Within r²SCAN+rVV10, Sn3PtSe8 (P-3m1) ((0001)-plane biaxial strain: +1.6%, cell clamped out of plane) is found to have an elastic strain energy of 6.056 meV/atom and a mean in-plane stress (negative in compression) of 2.394 GPa. Within PBEsol, quartz (SiO2) (P3_221) is found to have an energy relative to the Fddd phase of -11.03 meV/atom. Within PBEsol, Mn (Im-3m) (P = 9 GPa) is found to have a lattice parameter along the a axis of 2.728 Å, a density ρ of 8.986 g cm⁻³, a mean distance to the closest neighbouring atom of 2.363 Å, a shortest Mn–X distance (X in the first shell) of 2.363 Å, a longest Mn bond length in the first coordination shell of 2.363 Å and a (V − V0)/V0 of -3.136 %. When Mn (bcc) at ambient pressure is measured, the density is 7.44 g/cm³ (293 K). β-Sn3N4 was studied in PET-MAD-S 1.6 (machine-learned potential), where its elastic modulus C44 equals 30.93 GPa. VSnS4 (Cmmm) was studied in SCAN, where its magnetic moment per atom equals 0.18 μB per atom. Within r2SCAN, CaS (Fm-3m) (on the lattice of SrS) (remark: without LO-TO splitting) is found to have a highest phonon wavenumber at q = 0 (without LO–TO splitting) of 143 cm⁻¹. Within r2SCAN, YScAlN3 (Pm) is found to have a hole conductivity effective mass (directional harmonic mean) of 0.659 m0. Within PET-OMat-S (machine-learned potential), Ni2AsSb (Cm) is found to have a bulk modulus of 114 GPa. epsilon-In2S3 ((10-10) plane strained biaxially by -1%) was studied in PBE, where its volume equals 22.7 Å3/atom. Experimentally, unstrained In2S3 (R-3c) has a volume of 21.83 Å³/atom (diffraction). HgMgSeTe (R3m) was studied in r2SCAN (remark: doubtful: it includes the strain energy of another functional's geometry), where its ΔEf equals -0.69 eV/atom. Within PBEsol, Na2CO3 (C2/m) (+3% uniaxial strain along [001], other dimensions held) is found to have a mean distance to the closest neighbouring atom of 1.687 Å, a shortest C–X distance (X in the first shell) of 1.298 Å and a longest C bond length in the first coordination shell of 1.298 Å. Ta2O5 (Cmmm) (-1.5% strain applied along the [010] axis) was studied in PBEsol, where its hole conductivity effective mass (directional harmonic mean) equals 2.148 m0, its elastic strain energy equals 2.814 meV/atom and its uniaxial stress (+ tensile, − compressive) equals -4.216 GPa. Ba2HfTaO6 (P4/mmm) (-3.6% [001] uniaxial strain, lateral dimensions fixed) was studied in PBE (remark: doubtful: the k-mesh, or the interpolation on it, may be too coarse), where its N(E) within ~0.2 eV of EF equals 0.188 states/eV per atom. In3Ga2N5 (C2/m) was studied in PBE, where its hole conductivity effective mass (directional harmonic mean) equals 0.580 m0. NbMoN2 (R-3m) was studied in PET-OMAD-S (machine-learned potential) (remark: doubtful: it relaxed to a cell whose proportions differ from the given one's by over 8%), where its ΔEf equals -0.70 eV/atom. TiNbCo4 (F-43m) ((001) plane strained biaxially by +1.5%) was studied in r2SCAN, where its N(E) within ~0.2 eV of EF equals 1.099 states/eV per atom, its spin polarization near the Fermi level equals 27.37 % and its maximum site-projected spin moment equals 1.544 μ_B. LuNbSi2 (Pmc2_1) was studied in PET-OMAD-S (machine-learned potential), where its bulk modulus equals 138 GPa. Within r2SCAN, Mn2Fe3Co3 (Pmm2) (+1.2% strain applied along the [100] axis) is found to have a N(E) within ~0.2 eV of EF of 1.048 states/eV per atom, a spin polarization near the Fermi level of -48.70 % and a maximum site-projected spin moment of 2.928 μ_B. Zr4Al3C6 (P6_3/mmc) (-1% strain applied along the [11-20] axis) was studied in PET-OMat-S (machine-learned potential), where its volume equals 12.3 Å3/atom. Within PBE, Li2TaNbO6 (R3) is found to have a hole conductivity effective mass (directional harmonic mean) of 1.900 m0. Within HSE06@PBE, rock-salt MgO is found to have a calculated direct gap Eg,dir of 6.890 eV. In the lab, it shows a band gap of 7.8 eV. Within r2SCAN, 4H-Ge (remark: without LO-TO splitting) is found to have a highest phonon wavenumber at q = 0 (without LO–TO splitting) of 297 cm⁻¹. In experiments on Ge (Fd-3m), the highest zone-centre phonon is 300 cm⁻¹ (at room temperature, by Raman spectroscopy, on intrinsic Ge). hcp Rh (P6_3/mmc) (P = 6 GPa) was studied in r2SCAN, where its (V − V0)/V0 equals -2.011 %. Within rSCAN, HfSn2SiO8 (Pmmm) (+2% biaxial strain in the (001) plane, other dimensions held) is found to have a me* of 0.28 m0.